First-principles data

Experimentally, Ba2NiWO6 (Fm-3m) has a band gap of 3.2 eV (powder, UV-visible diffuse reflectance). At the r2SCAN level, double perovskite Ba2NiWO6 shows a computed band gap E_g of 3.0 eV.
At the HSE06 level, ordered Ba0.8Sr0.2O (R-3m) shows a computed band gap E_g of 3.5 eV.
At the HSE06 with spin-orbit coupling level, Ag2CuSbS4 (I-42m) shows a computed band gap E_g of 0.7 eV.
At the DD-r2SCANH with spin-orbit coupling level, Cu2CdSiSeS3 (Cm) shows a computed band gap E_g of 2.2 eV.
At the HSE06 level, CePtSb (F-43m) shows a computed band gap E_g of 1.0 eV.
According to HSE06, TaNbO4 (C2/m) has a computed band gap E_g of 0.8 eV.
At the r2SCAN level, ordered Hf0.5Zr0.5O2 (P2_1) shows a computed band gap E_g of 4.6 eV.
Experiment gives CdSe (P63mc) a band gap of 1.74 eV (α, 298 K). At the HSE06+D3 level, wurtzite CdSe (P6_3mc) shows a computed band gap E_g of 1.6 eV.